## lithium chloride (F4̄3m)
DFT-HSE06 results
theoretical largest eigenvalue gap in the neighborhood of the Fermi level: 7.420 eV
theoretical gap between the highest occupied and lowest unoccupied levels: 7.420 eV
measured: LiCl (Fm-3m): band gap = 9.4 eV

## HgMnO₃ (R3̄), neutral H interstitial (Hᵢ), periodic cell with 30 atoms
DFT-HSE06 results
theoretical largest eigenvalue gap in the neighborhood of the Fermi level: 2.059 eV
theoretical gap between the highest occupied and lowest unoccupied levels: 2.059 eV
total magnetization of the cell: 1 Bohr magnetons
max. atomic spin moment ms: 3.426 Bohr magnetons

## Sr2CdTeO6 (C2/m), neutral Li interstitial, 30-atom cell
DFT-r2SCAN results
theoretical largest eigenvalue gap in the neighborhood of the Fermi level: 2.349 eV
theoretical gap between the highest occupied and lowest unoccupied levels: 0.000 eV
measured: undoped Sr2CdTeO6 (P21/c): band gap = 3.8 eV (powder, diffuse reflectance)

## Zn6S2Se3Te (Cm), P substituting for Se (site 2 of 3), 1 in 9
DFT-PBEsol results
theoretical largest eigenvalue gap in the neighborhood of the Fermi level: 1.116 eV
theoretical gap between the highest occupied and lowest unoccupied levels: 0.000 eV